Computed values

Compound; Symmetry; Case; Functional; Calculated Eg [eV]; experiment
trigonal AsGa2P; No. 156; -; B3LYP; 1.7; AsGa2P (alloy, F-43m): band gap 2.0 eV (300 K)
high-temperature Ir2LaSi2; -; +2% [001] uniaxial strain, lateral dimensions fixed; DFT (PBEsol); 0.0; unstrained Ir2LaSi2 (P4/nmm): band gap 0 eV (a metal, no gap)
B2 AlNi; No. 221; under 1.5 GPa; BLYP; 0.0; AlNi (CsCl structure, Pm-3m) at ambient pressure: band gap 0 eV (metallic, no gap)
HfSe4W; -; two-dimensional (2D) nanosheet; DFT (PBE); 0.0; -